Calculated properties

Calculations on Eu2NO3P (P21/m) with r2SCAN+rVV10 yield a largest atomic moment of 6.80 μB, a magnetisation of 1.69 T and a lead of parallel spins over the best other order of 5 meV per magnetic atom.

Calculations on Mn2NaPoSb (I41md) with DFT-r2SCAN yield a largest atomic moment of 4.21 μB, a magnetisation of 0.00 T and a lead of parallel spins over the best other order of -319 meV per magnetic atom.

With r2SCAN+U+rVV10, we obtain for Cl6MnNiRb2 (P4/mmm) a largest atomic moment of 4.40 μB, a magnetisation of 0.00 T and a lead of parallel spins over the best other order of -91 meV per magnetic atom.

With DFT-r2SCAN, we obtain for LaCoSi2 (Cmcm) (remark: the magnetic order is undecided) a largest atomic moment of 0.42 μB, a magnetisation of 0.00 T, a size of the spin polarisation at Fermi level of 0.0 % and a lead of parallel spins over the best other order of -1 meV per magnetic atom.

Calculations on Ga2Mn5O12Pt (C2/m) with DFT-PBEsol (remark: the magnetic order is undecided) yield a largest atomic moment of 4.15 μB, a magnetisation of 0.26 T, a size of the spin polarisation at Fermi level of 4 % and a lead of parallel spins over the best other order of -27 meV per magnetic atom.

Calculations on KSe2V (R-3m) with DFT-r2SCAN (remark: the magnetic order is undecided) yield a largest atomic moment of 1.89 μB, a magnetisation of 0.24 T and a lead of parallel spins over the best other order of 0.0 meV per magnetic atom.

Calculations on K4NiO4 (I-42m) with DFT-r2SCAN (remark: the magnetic order is undecided) yield a largest atomic moment of 1.97 μB, a magnetisation of 0.00 T and a lead of parallel spins over the best other order of 0.0 meV per magnetic atom.

With r2SCAN+U, we obtain for FeMn2O6Ti (P1) a largest atomic moment of 4.06 μB, a magnetisation of 0.44 T and a lead of parallel spins over the best other order of -80.2 meV per magnetic atom.

Calculations on CuNb3S6 (P3m1) with DFT-r2SCAN yield a largest atomic moment of 0.45 μB, a magnetisation of 0.05 T, a size of the spin polarisation at Fermi level of 35 % and a lead of parallel spins over the best other order of 0.0 meV per magnetic atom.

With DFT-r2SCAN, we obtain for CaEu2F6 (P-62m) a largest atomic moment of 6.74 μB, a magnetisation of 1.33 T and a lead of parallel spins over the best other order of 2 meV per magnetic atom.

With DFT-HSE06, we obtain for NiCrO(AsO4) (C2/c) a largest atomic moment of 2.46 μB, a magnetisation of 0.13 T and a lead of parallel spins over the best other order of -11 meV per magnetic atom.

With DFT-r2SCAN, we obtain for B5CoFe3Mn (P21/m) a largest atomic moment of 2.13 μB, a magnetisation of 0.03 T, a size of the spin polarisation at Fermi level of 21 % and a lead of parallel spins over the best other order of -29.4 meV per magnetic atom.

With DFT-r2SCAN, we obtain for perovskite F3RbV a largest atomic moment of 2.26 μB, a magnetisation of 0.00 T and a lead of parallel spins over the best other order of -42 meV per magnetic atom.

With r2SCAN+U, we obtain for AlBe2FeO4 (P-3m1) (remark: the magnetic order is undecided) a largest atomic moment of 2.96 μB, a magnetisation of 0.52 T, a size of the spin polarisation at Fermi level of 100 % and a lead of parallel spins over the best other order of 0.0 meV per magnetic atom.

With r2SCAN+rVV10, we obtain for MnNb3S6 (P6322) a largest atomic moment of 4.07 μB, a magnetisation of 0.27 T, a size of the spin polarisation at Fermi level of 60 % and a lead of parallel spins over the best other order of 17 meV per magnetic atom.

With DFT-r2SCAN, we obtain for rutile-type F2V a largest atomic moment of 2.26 μB, a magnetisation of 0.00 T and a lead of parallel spins over the best other order of -7.8 meV per magnetic atom.

With DFT-PBE, we obtain for UMoTcSb (F-43m) a largest atomic moment of 1.20 μB, a magnetisation of 0.00 T, a size of the spin polarisation at Fermi level of 0.0 % and a lead of parallel spins over the best other order of -23 meV per magnetic atom.

Calculations on K2ReOF4 (P4/mmm) with DFT-r2SCAN yield a largest atomic moment of 1.16 μB, a magnetisation of 0.00 T and a lead of parallel spins over the best other order of -335 meV per magnetic atom.

With r2SCAN+U, we obtain for Mn9O10 (Cm) a largest atomic moment of 4.00 μB, a magnetisation of 0.00 T and a lead of parallel spins over the best other order of -92.5 meV per magnetic atom.

When SrCoO2.5 (Ima2) is measured, the ordered moment is 3.12 μB (for Co, give or take 0.13, the larger of two, on the octahedral site, at 10 K, by neutron diffraction, on a powder). Calculations on Sr2Co2O5 (Pbam) with PBE+U (remark: the magnetic order is undecided) yield a largest atomic moment of 1.90 μB, a magnetisation of 0.00 T, a size of the spin polarisation at Fermi level of 0.0 % and a lead of parallel spins over the best other order of -3 meV per magnetic atom.

With r2SCAN+U, we obtain for FeMnO6V (P21) a largest atomic moment of 3.86 μB, a magnetisation of 0.00 T and a lead of parallel spins over the best other order of -57 meV per magnetic atom.

Calculations on FeIBrF (P-4m2) with r2SCAN+rVV10 yield a largest atomic moment of 3.66 μB, a magnetisation of 0.00 T and a lead of parallel spins over the best other order of -49 meV per magnetic atom.

Calculations on BaCrH6Ru (C2/c) with DFT-r2SCAN yield a largest atomic moment of 2.81 μB, a magnetisation of 0.00 T and a lead of parallel spins over the best other order of -9 meV per magnetic atom.

Calculations on FeNiAs (P4/nmm) with DFT-r2SCAN yield a largest atomic moment of 2.75 μB, a magnetisation of 0.81 T, a size of the spin polarisation at Fermi level of 23 % and a lead of parallel spins over the best other order of 9 meV per magnetic atom.